Simulation summary

MACE-MPA-0 (machine-learned potential) gives Ba2CoPtSb2 (space group P-6m2) a lowest zone-center optical phonon frequency (negative if imaginary) of 34.80 cm^-1. MACE-MPA-0 (machine-learned potential) gives TaZn3 (space group I4/mmm) a formation enthalpy of 0.04 eV/atom. vdW-DF-C09 gives IrPtSi2 (space group Pmc21) a formation enthalpy of -0.72 eV/atom. r²SCAN predicts that VCrFe4Pt18 (space group I4/mmm) (-0.8% biaxial strain in the (001) plane) (remark: not the ground state) has a net spin moment of 1.00 Bohr magnetons per atom. HSE06 predicts that Rb2AgBiF6 (space group Fm-3m) has an E_onset (α = 10 μm⁻¹) of 4.897 eV, a reflectance R at λ = 589 nm of 4.684 %, a 589 nm refractive index of 1.552, a k (589 nm) of 0.000, a 193 nm refractive index of 1.559 and a k (193 nm) of 0.668. r2SCANh gives Al8As5PSb2 (space group R3m) a calculated band gap of 1.24 eV. PBEsol+DMFT predicts that FeRh4ZnPb2 (space group P4/mmm) has a calculated band gap of 0.00 eV. r²SCAN gives ramsdellite TiO2 (space group Pnma) (+2.4% uniaxial strain along [001]) a mean atomic volume of 11.5 Å^3/atom. Measurements on unstrained TiO2 (Pnma) find a volume of 11.43 Å³/atom (diffraction).